Simulation summary

According to PET-OMat-S (machine-learned potential), AlB₅P₆ (Cm, #8) (-0.8% uniaxial strain along [100]) has a cell volume per atom of 13.1 A^3/atom.

At the optB88-vdW level, CuK₂As (Cmcm, #63) (at 3 GPa) shows a cell volume per atom of 25.0 A^3/atom.

According to PBEsol, MgGe₃O₇ (C2, #5) has a cell volume per atom of 11.2 A^3/atom.

At the PBE level, ordered Sn₀.₂Si₀.₈C (R3m, #160) (+0.5% biaxial strain in the (0001) plane) shows a cell volume per atom of 11.7 A^3/atom.

According to PET-OMat-S (machine-learned potential), ordered Ta₀.₄Nb₀.₆N (C2/m, #12) (at 2 GPa) has a cell volume per atom of 10.9 A^3/atom.

According to LDA, diamond cubic tin has a cell volume per atom of 33.6 A^3/atom. In the lab, it shows a volume of 34.19 Å³/atom (diffraction).

At the CHGNet 0.3.0 (machine-learned potential) level, In3GaN4 (P3m1) (+2% biaxial strain in the (0001) plane) shows a cell volume per atom of 15.3 A^3/atom.

According to PET-OMAD-S (machine-learned potential), cesium thallium trichloride (Fm3̄m, #225) (-1% uniaxial strain along [111]) has a cell volume per atom of 33.5 A^3/atom.

At the PBEsol level, KCaZrTaO6 (F-43m) (at 6 GPa) shows a cell volume per atom of 12.8 A^3/atom.

According to rev-vdW-DF2, wurtzite cadmium sulphide (P6₃mc, #186) has a cell volume per atom of 26.2 A^3/atom. Experiment gives it a volume of 25.12 Å³/atom (diffraction).

According to PBEsol, hcp titanium has a cell volume per atom of 16.8 A^3/atom. In experiments on it, the volume is 17.66 Å³/atom (diffraction).

At the PBE level, RuOS (Cmmm) shows a cell volume per atom of 13.8 A^3/atom.

According to r²SCAN+D3(BJ)-ATM, ordered In₀.₅Al₁.₅O₃ (R3̄, #148) has a cell volume per atom of 9.5 A^3/atom.

According to PET-OMat-S (machine-learned potential), BiLiK₂Cl₆ (P4/mmm, #123) has a cell volume per atom of 31.7 A^3/atom.

According to PET-OMat-S (machine-learned potential), PbCuCoFe (F4̄3m, #216) has a cell volume per atom of 14.8 A^3/atom.

At the PBEsol level, Ti₃NbSi₄ (Pmmm, #47) (+0.5% biaxial strain in the (001) plane) shows a cell volume per atom of 14.5 A^3/atom.